Cs3Y2I9 (P-3m1)
functional: DFT-r2SCAN
bulk modulus: 12 GPa

K9Ni5Sn5O19 (P1)
functional: r2SCAN+U
density: 5.07 g/cm³
energy above competing phases: 31 meV/atom

GeS (R-3)
functional: DFT-HSE06
computed least direct gap: 1.56 eV
computed band gap with spin-orbit coupling: 1.05 eV
measured: GeS (Pnma): smallest direct gap = 1.6 eV (single crystal, room-temperature absorption), band gap = 1.6 eV

VRu4Ge3(110) surface (Im-3m), slab: large
functional: DFT-r2SCAN
adsorption energy of C by r2SCAN: 2.10 eV
adsorption energy of O by r2SCAN: -1.23 eV
adsorption energy of C less that of O by r2SCAN: 3.33 eV

CaBiO(PO4) (P21/c), Si on the P site (SiP)
functional: r2SCAN, against HSE06's band edges
dopant acceptor level above the valence-band top: 1.34 eV
defect's deepest level, from the nearer band edge: 1.34 eV

Cd2SnSe4 (I-4)
functional: r2SCAN+rVV10
density: 5.55 g/cm³
energy above competing phases: 13 meV/atom
cohesive energy: 3.01 eV/atom

Hf3ZrO8 (P-1)
functional: DFT-HSE06
computed band gap: 5.5 eV

pyrite-type IrO2
functional: DFT-r2SCAN
shear modulus: 159 GPa
Young's modulus: 410 GPa

ZnBe4Se4S (P21)
functional: r2SCAN+rVV10, without spin-orbit coupling, at 300 K
density-of-states mass of the electrons: 2.09 mₑ
density-of-states mass of the holes: 1.27 mₑ

Mg3Ta4O12F2 (P21/c)
functional: the study of doping limits (r2SCAN, against HSE06's band edges)
p-type doping limit above the valence-band top: 1.63 eV
n-type doping limit below the conduction-band bottom: 0.78 eV

cubic KSbO3-type AgBiO3
functional: DFT-r2SCAN
bulk modulus: 70 GPa

PbBiVO5 (P-1)
functional: DFT-r2SCAN
bulk modulus: 23 GPa

orthorhombic BeSiN2 (Pna21)
functional: BEEF-vdW
computed least direct gap: 5.63 eV

ThZr5GeN2Te (Pmmn)
functional: DFT-r2SCAN
volume: 19 Å³ per atom

Cu24Al7Sn (Imm2)
functional: DFT-r2SCAN
formation energy: -0.2 eV per atom

Co3SeS5 (P21), double counting: fixed, kelvin: 600
functional: r2SCAN+DMFT at 600 K with a fixed double counting
magnetic ions' share of the states at the poorer edge of the gap by DMFT, taken as 0 if there is no gap or a wide band sets it: 0.00 %

CuVS3 (Pnma)
functional: HSE06 with spin-orbit coupling
excess of the least direct gap over the band gap by HSE06 with spin-orbit coupling: 0.08 eV
narrowing of HSE06's band gap by spin-orbit coupling: 0.00 eV

Zr5CTe3 (P63/mcm), no spin
functional: DFT-r2SCAN
formation energy: -0.8 eV per atom

Ti3Co2Au3 (P4/mmm)
functional: DFT-r2SCAN
remark: the magnetic order is undecided
largest atomic moment: 1.35 μB
magnetisation: 0.00 T
size of the spin polarisation at Fermi level: 0.00 %
lead of parallel spins over the best other order: 0.0 meV per magnetic atom

MgPd5Si(001) surface (P4/mmm)
functional: DFT-r2SCAN
remark: on the MgPd side of (001), nearest to Pd
barrier to splitting adsorbed H2 in r2SCAN: 0.20 eV
transition-state energy for splitting H2 in r2SCAN: -0.24 eV
energy of H2's fragments side by side in r2SCAN: -0.56 eV

Mg2NiO4 (Cmmm)
functional: r2SCAN+U
density: 4.07 g/cm³
energy above competing phases: 4 meV/atom

Sm3Y2Pt2Pb (P-42m)
functional: DFT-r2SCAN
density: 9.43 g/cm³
energy above competing phases: 14 meV/atom
states at Fermi level: 0.91 per eV per atom

NaCo2O4(0001) surface (R-3m)
functional: DFT-r2SCAN
surface energy: 0.6 J/m²

Hf2CN (R-3m)
functional: DFT-r2SCAN
bulk modulus: 264 GPa

Hg9O2F14 (P-3)
functional: r2SCAN+rVV10
formation energy: -1.5 eV per atom

Ni3MnO6 (R3)
functional: r2SCAN+U
formation energy: -1.3 eV per atom

Ni2RuRe3O11F (Cm)
functional: DFT-r2SCAN
density: 8.59 g/cm³
energy above competing phases: 87 meV/atom
cohesive energy: 5.44 eV/atom
states at Fermi level: 0.12 per eV per atom

Li4CaLaSbTe2Se (P3m1)
functional: r2SCAN+rVV10
volume: 26 Å³ per atom

Ge2NbOF7(010) surface (Pc)
functional: r2SCAN+rVV10
surface energy: 0.1 J/m²

Cd2SiS4 (I-4)
functional: r2SCAN+rVV10
shear modulus: 21 GPa
Young's modulus: 53 GPa

MgZn2O3(010) surface (Cc)
functional: RPBE
adsorption energy of H by RPBE: 0.22 eV
adsorption energy of H2O by RPBE: -1.03 eV
adsorption energy of H less that of H2O by RPBE: 1.25 eV

MnAl12 (Im-3)
functional: DFT-r2SCAN
volume: 16 Å³ per atom